First-principles data

[DFT (r2SCAN)] CaOs3B2 [P6/mmm]: net magnetic moment = 0.0 μB per atom
[DFT (r2SCAN)] CsIO2F2 [Cmcm, orthorhombic]: electronic permittivity = 2.36
[DFT (r2SCAN)] K2NbO3(OH) [P21, monoclinic]: net magnetic moment = 0.0 μB per atom
[DFT (r2SCAN)] W4SnB2 [I4/mcm]: net magnetic moment = 0.0 μB per atom
[r2SCAN+rVV10] K3SnTe3 [C2/m, monoclinic]: density = 3.70 g/cm³, energy above competing phases = 6 meV/atom, cohesive energy = 2.94 eV/atom [experimental value: K3SnTe3 (monoclinic): density = 3.66 g/cm³ (X-ray density)]
[DFT (r2SCAN)] K2Zn(CO3)2 [C2/m, monoclinic]: density = 3.31 g/cm³
[DFT (r2SCAN)] PbAl2O4 [Ama2, orthorhombic]: volume = 14 Å³ per atom [experimental value: volume = 14.14 Å³/atom (diffraction)]
[r2SCAN with spin-orbit coupling] Bi2MgTe4 [R-3m, rhombohedral]: inversion energy by r2SCAN (negative if inverted) = -0.13 eV
[a calculation of effective masses (r2SCAN on HSE06's structure, without spin-orbit coupling)] Na4BiInO6 [C2]: mean hole mass = 11.51 mₑ, density-of-states mass of the electrons = 0.39 mₑ, electron mass in the lightest direction = 0.38 mₑ, electron mass in the heaviest direction = 0.44 mₑ, electrons' distance to the next band at their edge = 3.86 eV, density-of-states mass of the holes = 23.61 mₑ
[DFT (r2SCAN)] CuAlGeSiAs4 [I-4, tetragonal]: energy above competing phases = 1 meV/atom
[hybrid DFT (HSE06)] forsterite (Mg2SiO4) [Pnma, orthorhombic]: calculated band gap = 6.7 eV [experimental value: optical gap = 8.4 eV (optical absorption and reflectivity)]
[r2SCAN+rVV10] LiScMg2Sn2 [P-4m2]: volume = 25 Å³ per atom
[r2SCAN+rVV10] CaInSbTe [P3m1, trigonal]: volume = 34 Å³ per atom
[r2SCAN+rVV10] BeGe2F6 [C2, monoclinic] (remark: without LO-TO splitting): highest zone-center phonon frequency = 801 cm⁻¹
[r2SCAN+rVV10] Cs3InGa2S6 [C2/c, monoclinic]: density = 3.74 g/cm³, energy above competing phases = 47 meV/atom, cohesive energy = 3.67 eV/atom
[r2SCAN+D4] GaBrCl [C2/m, monoclinic]: formation energy = -1.0 eV per atom
[DFT (r2SCAN)] Mg3NiZnSn3 [Cm, monoclinic]: share of sunlight that a flat surface absorbs = 36 %, plasmonic quality −ε1/ε2 at 633 nm = 0.16, reflectance at 633 nm = 44 %, transmittance of daylight through a film 10 nm thick = 36 %, contrast of the reflectance between polarisations at 633 nm = 9 points, redness a* less yellowness b* = 19
[DFT (PBEsol)] melonite (NiTe2): density = 7.97 g/cm³, states at Fermi level = 0.54 per eV per atom [experimental value: density = 7.74 g/cm³ (CdI2 type, X-ray density, X-ray powder diffraction)]
[DFT (r2SCAN)] ullmannite-type PdSbTe: density = 8.18 g/cm³, energy above competing phases = -34 meV/atom, cohesive energy = 3.35 eV/atom, states at Fermi level = 0.44 per eV per atom
[rev-vdW-DF2] SbBO3 [P21, monoclinic]: calculated least direct gap = 3.78 eV
[HSE06+D3] ordered Ta0.5Nb0.5O2Cl [Pm, monoclinic]: formation energy = -2.4 eV per atom
[a learned potential, on a structure that the potential relaxed and DFT didn't] PdPtS3 [P21/m, monoclinic]: volume by a learned potential, on a structure that it relaxed and DFT didn't = 18.20 Å³ per atom, formation energy by a learned potential, on a structure that it relaxed and DFT didn't = -0.251 eV per atom, energy above rivals by a learned potential, on a structure that it relaxed and DFT didn't = 161 meV per atom
[DFT (r2SCAN)] Li2TbTl [Fm-3m, cubic]: formation energy = -0.3 eV per atom
[hybrid DFT (HSE06)] Tl2FeGaSe4 [I-42m]: calculated band gap = 1.1 eV
[r2SCAN+rVV10] SiF2 [C2/m, monoclinic]: volume = 15 Å³ per atom
[DFT (r2SCAN)] antiperovskite Ni3ZnN: formation energy = -0.2 eV per atom
[r2SCAN+rVV10] MgAl2Cl6 [R-3, rhombohedral]: density = 2.06 g/cm³, cohesive energy = 3.67 eV/atom
[DFT (r2SCAN)] α-SrCN2 [Pnma]: volume = 17 Å³ per atom [experimental value: SrCN2 (R-3m): volume = 17.12 Å³/atom (293 K, diffraction)]
[hybrid DFT (HSE06)] SrGa2O4 [P6322, hexagonal]: calculated band gap = 4.4 eV [experimental value: SrGa2O4 (phase not stated): optical gap = 4.7 eV (optical absorption)]
[hybrid DFT (HSE06)] RbGeCl3 [P21/m, monoclinic]: calculated band gap = 4.6 eV [experimental value: optical gap = 3.9 eV (powder, UV-visible absorption edge)]
[hybrid DFT (HSE06)] GaTeCl [Pca21]: calculated band gap = 3.4 eV
[hybrid DFT (HSE06)] RbBrO3 [R3m, rhombohedral]: calculated band gap = 5.4 eV